lead fluorochloride [F4̄3m] | HSE06 | computed energy gap: 4.94 eV; vs measured: PbClF (P4/nmm): band gap 5.2 eV (single crystal, reflection spectroscopy)
wurtzite-derived zinc antimony nitride | HSE06 | computed energy gap: 1.61 eV; vs measured: Zn2SbN3 (alloy, P63mc): band gap 1.55 eV (film, 4.25 K, near-band-edge photoluminescence)
Heusler InCu₂Y [Fm3̄m] | r2SCAN | computed energy gap: 0.00 eV
Zr₃O₄F₄ [P4̄3m] | r2SCAN | computed energy gap: 4.51 eV
Ra2LaTaO6 [I4/m] | GW (G0W0 from r²SCAN) | computed energy gap: 5.31 eV
ZnCd₂TeO₆ [R3] | r²SCAN+rVV10 | computed energy gap: 1.47 eV
NbAgRb₂S₄ [Fddd] | HSE06 | computed energy gap: 3.13 eV
CuAc₂CsTeSe₃ [Cmcm] | HSE06 | computed energy gap: 2.18 eV
YP₁₂I₃ [P1̄] | HSE06 | computed energy gap: 0.86 eV
KSi₂N₃ [P2₁/c] | HSE06 | computed energy gap: 4.50 eV
KNO₆S [P3] | r2SCAN | computed energy gap: 0.88 eV
LaKGeS₄ [P2₁] | HSE06 | computed energy gap: 3.35 eV; vs measured: band gap 3.4 eV (monoclinic)
NiPo₂ [P3̄m1] | r²SCAN+rVV10 | computed energy gap: 0.00 eV
BaCrTe2 [Pmmn] | r²SCAN+rVV10 | computed energy gap: 0.00 eV
WSi₂P₄ [P6₃/mmc] | HSE06 | computed energy gap: 1.10 eV
tungstic oxide [Cmcm] | HSE06 | computed energy gap: 2.07 eV; vs measured: WO3 (monoclinic, P21/c): band gap 2.8 eV
ZrBe₂F₈ [I4̄] | HSE06 | computed energy gap: 8.04 eV
titanium(IV) sulfide [R3̄m] | HSE06 | computed energy gap: 0.68 eV; vs measured: TiS2 (P-3m1): band gap 0.3 eV (give or take 0.1, an indirect gap, at an unstated temperature, by angle-resolved photoemission, on a nearly stoichiometric sample)
NbOClF [C2] | r²SCAN+rVV10 | computed energy gap: 0.92 eV
CdK₂Cl₂F₂ [I4/mmm] | an optimally tuned hybrid with spin-orbit coupling | computed energy gap: 8.02 eV
Sn₂AlLiAs₄ [I4̄] | HSE06 | computed energy gap: 1.35 eV
(HF)3(NF3) [R3] | r²SCAN+D4 | computed energy gap: 7.53 eV
Cu₄BaRaAs₄ [Cmmm] | r2SCAN | computed energy gap: 0.00 eV
VHgO₃ [C2/m] | GW (G0W0 from r²SCAN) | computed energy gap: 3.41 eV